Simulation summary

Task: estimate the PBEsol result for Pt2AgGa (space group P4/mmm).
Answer: bulk resistivity at room temperature 3.8 micro-ohm cm

Q: What does PBEsol give for YCu2Ga2 (space group I4/mmm) (on the lattice of YZn2Ga2)?
A: The bulk resistivity at room temperature is 14.8 micro-ohm cm.

Task: estimate the PBEsol result for intermetallic TiRh2Ga (space group I4/mmm).
Answer: bulk resistivity at room temperature 22.0 micro-ohm cm

Task: estimate the r2SCAN result for intermetallic BaScMg (space group Imma).
Answer: bulk resistivity at room temperature 102.3 micro-ohm cm

Task: estimate the r2SCAN result for AgCu2 (space group P63/mmc).
Answer: bulk resistivity at room temperature 2.8 micro-ohm cm

Q: What does PBEsol give for intermetallic Ni3Zn3Al (space group R-3m)?
A: The bulk resistivity at room temperature is 14.8 micro-ohm cm.

Q: What does r2SCAN give for VMoP2 (space group Imm2)?
A: The bulk resistivity at room temperature is 23.5 micro-ohm cm.

Q: What does PBEsol give for Zr2AuCd (space group P4mm)?
A: The bulk resistivity at room temperature is 27.1 micro-ohm cm.

Task: estimate the r2SCAN result for the titanium iridium silicide Ti2IrSi2 (space group Immm).
Answer: bulk resistivity at room temperature 48.5 micro-ohm cm

Q: What does r2SCAN give for Pt2CdGa (space group P4/mmm)?
A: The bulk resistivity at room temperature is 6.8 micro-ohm cm.

Q: What does PBEsol give for Heusler AlCu2Hf?
A: The bulk resistivity at room temperature is 13.4 micro-ohm cm.

Q: What does r2SCAN give for intermetallic Mg2ZrTi (space group P4mm)?
A: The bulk resistivity at room temperature is 25.3 micro-ohm cm.

Task: estimate the PBEsol result for intermetallic PtNiCu2 (space group I4/mmm).
Answer: bulk resistivity at room temperature 6.7 micro-ohm cm

Q: What does r2SCAN give for Mg2Y2Au2AgZn (space group P-4m2)?
A: The bulk resistivity at room temperature is 28.4 micro-ohm cm.

Task: estimate the PBEsol result for As3Hf2S (space group P4mm).
Answer: bulk resistivity at room temperature 19.1 micro-ohm cm

Task: estimate the PBEsol result for intermetallic CaAuAl6 (space group P4/mmm).
Answer: bulk resistivity at room temperature 12.1 micro-ohm cm

Task: estimate the PBEsol result for the titanium boride Ti3B4 (space group Immm).
Answer: bulk resistivity at room temperature 12.6 micro-ohm cm

Task: estimate the r2SCAN result for intermetallic Mg4AlSn (space group P4/mmm).
Answer: bulk resistivity at room temperature 15.4 micro-ohm cm

Task: estimate the PBEsol result for intermetallic Pd2InAl (space group P6_3/mmc).
Answer: bulk resistivity at room temperature 7.2 micro-ohm cm

Q: What does PBEsol give for C3Mo4Si (space group Pmm2)?
A: The bulk resistivity at room temperature is 23.1 micro-ohm cm.

Task: estimate the PBEsol result for C4HfMo2Si (space group P3m1).
Answer: bulk resistivity at room temperature 175.5 micro-ohm cm

Q: What does PBEsol give for As2Ga3N (space group P3m1) (pressure: 6 GPa) (remark: doubtful)?
A: The bulk resistivity at room temperature is 70.3 micro-ohm cm.

Q: What does r2SCAN give for LaCuAlSi2 (space group I-4m2)?
A: The bulk resistivity at room temperature is 26.1 micro-ohm cm.

Q: What does PBEsol give for delafossite CoO2Pd (space group R-3m)?
A: The bulk resistivity at room temperature is 4.4 micro-ohm cm.
In experiments on it, the resistivity is 3.1 μΩ cm (delafossite 3R, in the basal plane, 295 K, four-wire transport on focused-ion-beam-patterned crystal).

Task: estimate the r2SCAN result for the lanthanum platinum rhodium phosphide La2PtRhP2 (space group P-6m2).
Answer: bulk resistivity at room temperature 34.3 micro-ohm cm

Q: What does PBEsol give for intermetallic YRu (space group P6_3/mmc)?
A: The bulk resistivity at room temperature is 7.6 micro-ohm cm.

Task: estimate the r2SCAN result for TiTa2Nb5 (space group I4/mmm).
Answer: bulk resistivity at room temperature 32.5 micro-ohm cm

Q: What does r2SCAN give for intermetallic Y3AgZn2 (space group P4/mmm)?
A: The bulk resistivity at room temperature is 47.0 micro-ohm cm.

Q: What does r2SCAN give for SrZn3Si (space group I4mm)?
A: The bulk resistivity at room temperature is 15.1 micro-ohm cm.

Task: estimate the PBEsol result for SSb2Y3 (space group P-3m1).
Answer: bulk resistivity at room temperature 36.8 micro-ohm cm

Q: What does r2SCAN give for intermetallic ScTa2Ru3 (space group P4/mmm)?
A: The bulk resistivity at room temperature is 57.6 micro-ohm cm.

Q: What does PBEsol give for Ni3Sn (space group P63/mmc)?
A: The bulk resistivity at room temperature is 10.8 micro-ohm cm.
Experiment gives Ni3Sn (P63/mmc) a resistivity of 6.5 μΩ cm (single crystal, 300 K, resistivity with current along c).